How well do first-principles methods describe LiZnSb (F-43m)?

Lattice constant a. Calculations give 6.343 Å with r²SCAN and 6.304 Å with PBEsol. Experiment gives 6.23 Å (powder).